Computed values

Calculations on hexagonal CaCu5 in #191 with PBEsol yield an atomic volume of 15 Å3/atom.
With PET-OMat-S (machine-learned potential), we obtain for cubic K2SnCl6 (+2% strain applied along the [111] axis) an atomic volume of 30 Å3/atom. As measured, unstrained K2SnCl6 (Fm-3m) has a volume of 27.64 Å³/atom (diffraction).
Calculations on monoclinic WP2 with PBE yield an atomic volume of 15 Å3/atom. As measured, it has a volume of 14.60 Å³/atom (diffraction).
With PET-OMat-S (machine-learned potential), we obtain for Mn2NiCu in R3m an atomic volume of 11 Å3/atom.
With PBE+U, we obtain for Li3Cr2FeO6 in C2/m an atomic volume of 9 Å3/atom.
Calculations on HfNbTi2Si4 in Pmmm (at 7.5 GPa) with PET-MAD-S 1.6 (machine-learned potential) yield an atomic volume of 15 Å3/atom.
Calculations on Ti3MoSi3Ge in Pm with r2SCAN yield an atomic volume of 15 Å3/atom.
With PET-OMat-S (machine-learned potential), we obtain for cubic WMoO6 in #225 (-0.5% strain applied along the [111] axis) an atomic volume of 14 Å3/atom.
With BLYP, we obtain for orthorhombic IrAl3 in #25 an atomic volume of 15 Å3/atom.
Calculations on monoclinic PbSi3C2Ge2 in #8 with PBE yield an atomic volume of 19 Å3/atom.
Calculations on Ni5Cu3Al4 in P3m1 (at 20 GPa) with PBEsol yield an atomic volume of 11 Å3/atom.
With PET-OMat-S (machine-learned potential), we obtain for T′-La2CuO4 in #139 an atomic volume of 15 Å3/atom. As measured, La2CuO4 (Cmce) has a volume of 13.58 Å³/atom (diffraction).
Calculations on 1T-HfS2 in P-3m1 (-3% biaxial strain in the (0001) plane) with optB88-vdW yield an atomic volume of 21 Å3/atom.
Calculations on cubic La2FeAlO6 in #225 with MACE-MPA-0 (machine-learned potential) yield an atomic volume of 12 Å3/atom.
Calculations on tetragonal Pt2In3Ga in #115 (under 4.5 GPa) with PET-OMAD-S (machine-learned potential) yield an atomic volume of 20 Å3/atom.
Calculations on cubic CsSnBr3 with PET-MAD-S 1.6+D3(BJ) (machine-learned potential) yield an atomic volume of 39 Å3/atom.
Calculations on tetragonal Sc2Ir5NiB2 in #127 with PBE yield an atomic volume of 13 Å3/atom.
With LDA, we obtain for monoclinic Nb2W2Se7Te in #8 ((100)-plane biaxial strain: +1.5%) an atomic volume of 21 Å3/atom.
With PBE, we obtain for CuNbO3 in R-3c (-2% biaxial strain in the (0001) plane) an atomic volume of 11 Å3/atom. Experimentally, unstrained CuNbO3 (C2/m) has a volume of 13.54 Å³/atom (diffraction).
Calculations on monoclinic K2TaNbO6 in #6 with r2SCAN yield an atomic volume of 13 Å3/atom.
Calculations on Sr2PtTeO6 in I4/m with MACE-MPA-0 (machine-learned potential) yield an atomic volume of 14 Å3/atom.
With r2SCAN, we obtain for cooperite (PtS) ((001)-plane biaxial strain: -0.75%) an atomic volume of 18 Å3/atom. Measurements on unstrained PtS (P42/mmc) find a volume of 18.36 Å³/atom (diffraction).
With PBE, we obtain for tetragonal TcO2 in #136 an atomic volume of 11 Å3/atom.
With PBEsol, we obtain for Ni4Si3Ge in Pm an atomic volume of 12 Å3/atom.
With PBEsol, we obtain for orthorhombic Ni3Au in #44 ((010)-plane biaxial strain: +0.5%) an atomic volume of 12 Å3/atom.
Calculations on hexagonal TaC in #194 with BLYP yield an atomic volume of 14 Å3/atom. Experiment gives TaC (Fm-3m) a volume of 11.04 Å³/atom (diffraction).
With SevenNet-0 (machine-learned potential), we obtain for monoclinic IrCo5 in #12 (+1% strain applied along the [100] axis) an atomic volume of 11 Å3/atom.
With PET-OMat-S (machine-learned potential), we obtain for GeSiO4 in Cmmm (+3% uniaxial strain along [010]) an atomic volume of 9 Å3/atom.
With LDA, we obtain for cubic NaLiSe in #216 ((001)-plane biaxial strain: -2.25%) an atomic volume of 20 Å3/atom.
Calculations on monoclinic AsSbSeTe2 in #11 with PBE+D3(BJ) yield an atomic volume of 28 Å3/atom.
With GFN1-xTB (tight binding), we obtain for SnGeSi4 in P3m1 an atomic volume of 24 Å3/atom.
Calculations on monoclinic Zn8S2Se3Te3 in #6 with PBEsol yield an atomic volume of 24 Å3/atom.